Within HSE, NdMg2RuO6 (Pc, monoclinic) (remark: 4f levels left out) is found to have a theoretical minimum vertical gap between the valence and conduction bands of 2.68 eV.
Within HSE, Rb2SnCl6 (rubidium hexachlorostannate) (Fm-3m, cubic) is found to have a theoretical minimum vertical gap between the valence and conduction bands of 3.80 eV. Experiment gives it an optical gap of 4.42 eV (powder, diffuse reflectance).
Within HSE, C20H19O4NS (P1, triclinic) is found to have a theoretical minimum vertical gap between the valence and conduction bands of 3.40 eV.
C14H12O3N4 (P21, monoclinic) was studied in HSE, where its theoretical minimum vertical gap between the valence and conduction bands equals 2.63 eV.
cubic lithium zinc antimonide was studied in HSE, where its theoretical minimum vertical gap between the valence and conduction bands equals 1.57 eV.
Y3Ga5O12 (yttrium gallium garnet) (Ia-3d, cubic) was studied in HSE, where its theoretical minimum vertical gap between the valence and conduction bands equals 5.35 eV. As measured, it has a band gap of 6.6 eV (garnet, 298 K).
CaGe4O9 (C2, monoclinic) was studied in HSE, where its theoretical minimum vertical gap between the valence and conduction bands equals 5.17 eV.
LiRhO2 (Fd-3m) was studied in HSE, where its theoretical minimum vertical gap between the valence and conduction bands equals 3.43 eV, its crystallographic density Dx equals 6.25 g/cm³ and its energy above the convex hull of competing phases equals 6 meV per atom.
Within HSE, AgZn2GaSe4 (I-42m, tetragonal) is found to have a theoretical minimum vertical gap between the valence and conduction bands of 1.84 eV.
KMgPO4·H2O (Pmn21) was studied in HSE, where its theoretical minimum vertical gap between the valence and conduction bands equals 7.11 eV.
AgI (F-43m) was studied in HSE, where its theoretical minimum vertical gap between the valence and conduction bands equals 2.50 eV and its theoretical Eg^SOC equals 2.23 eV. As measured, it has a band gap of 2.8 eV (zincblende).
mazorite (barium orthophosphate) was studied in HSE, where its theoretical minimum vertical gap between the valence and conduction bands equals 7.02 eV and its crystallographic density Dx equals 5.19 g/cm³. When it is measured, the density is 5.25 g/cm³.
YAgHg2F8 (I-4m2, tetragonal) was studied in HSE, where its theoretical minimum vertical gap between the valence and conduction bands equals 2.47 eV.
Within HSE, Rb4H4Te2O10·10H2O (P-1) is found to have a theoretical minimum vertical gap between the valence and conduction bands of 5.30 eV.
Within HSE, Na2MgGeO4 (Pc, monoclinic) is found to have a theoretical minimum vertical gap between the valence and conduction bands of 5.26 eV and a theoretical Eg^SOC of 5.16 eV.
CsCu2Cl3 (Cmcm, orthorhombic) was studied in HSE, where its theoretical minimum vertical gap between the valence and conduction bands equals 3.44 eV and its theoretical Eg^SOC equals 3.42 eV. Experimentally, CsCu2Cl3 (Cmcm) has an optical gap of 4.33 eV (film, 90 K, optical absorption).
Y2Si2O7 (yttrium pyrosilicate) (Fd-3m, cubic) was studied in HSE, where its theoretical minimum vertical gap between the valence and conduction bands equals 6.85 eV, its crystallographic density Dx equals 5.21 g/cm³ and its energy above the convex hull of competing phases equals 170 meV per atom. Measurements on Y2Si2O7 (phase not stated) find a density of 4.06 g/cm³.
Within HSE, In3CrO6 (Ia-3) is found to have a theoretical minimum vertical gap between the valence and conduction bands of 3.25 eV.
Mn2As2O7 (C2/m) was studied in r2SCAN+U, where its theoretical minimum vertical gap between the valence and conduction bands equals 2.41 eV.
stetindite (cerium(IV) silicate) was studied in HSE, where its theoretical minimum vertical gap between the valence and conduction bands equals 3.39 eV, its crystallographic density Dx equals 5.14 g/cm³ and its energy above the convex hull of competing phases equals 23 meV per atom.
Within HSE, Bi2NiO6 (P42/mnm, tetragonal) is found to have a theoretical minimum vertical gap between the valence and conduction bands of 0.78 eV, a crystallographic density Dx of 8.49 g/cm³ and an energy above the convex hull of competing phases of 72 meV per atom.
Within r²SCAN, sphalerite-type cadmium selenide is found to have a theoretical minimum vertical gap between the valence and conduction bands of 1.04 eV. In experiments on it, the band gap is 1.7 eV (zincblende, 300 K).
CsTb2Ag3Se5 (Cmcm) was studied in HSE (remark: 4f levels left out), where its theoretical minimum vertical gap between the valence and conduction bands equals 2.06 eV.
Within HSE06+D3, BaSnS3 (Pnma, orthorhombic) is found to have a theoretical minimum vertical gap between the valence and conduction bands of 1.97 eV, a crystallographic density Dx of 5.00 g/cm³ and an energy above the convex hull of competing phases of -31 meV per atom. In experiments on BaSnS3 (monoclinic), the density is 4.14 g/cm³ (experimental).
Mn3Ga2O8 (C2/m, monoclinic) was studied in HSE, where its theoretical minimum vertical gap between the valence and conduction bands equals 2.52 eV and its theoretical Eg^SOC equals 2.25 eV.
Within HSE, CuNbO3 (C2/m) is found to have a theoretical minimum vertical gap between the valence and conduction bands of 2.25 eV. Measurements on it find a smallest direct gap of 2.09 eV (powder, diffuse reflectance).
Within HSE, ordered Ta0.5Nb0.5O2 (I41, tetragonal) is found to have a theoretical minimum vertical gap between the valence and conduction bands of 1.50 eV.
Within HSE, SrZn2As2 (P-3m1, trigonal) is found to have a theoretical minimum vertical gap between the valence and conduction bands of 1.15 eV.
Within r2SCANh, ordered Mg0.25Cd0.75S (P-43m, cubic) is found to have a theoretical minimum vertical gap between the valence and conduction bands of 2.71 eV and a crystallographic density Dx of 4.14 g/cm³.
BaPdS2 (Cmcm, orthorhombic) was studied in HSE, where its theoretical minimum vertical gap between the valence and conduction bands equals 1.50 eV, its theoretical Eg^SOC equals 1.49 eV, its crystallographic density Dx equals 4.93 g/cm³ and its energy above the convex hull of competing phases equals -4 meV per atom.
Within HSE, BaHgS2 (Pmc21) is found to have a theoretical minimum vertical gap between the valence and conduction bands of 2.03 eV and a theoretical Eg^SOC of 1.95 eV.
Within HSE, gamma-orthorhombic boron is found to have a theoretical minimum vertical gap between the valence and conduction bands of 2.39 eV. As measured, it has a band gap of 2.1 eV (near-infrared and optical absorption edge).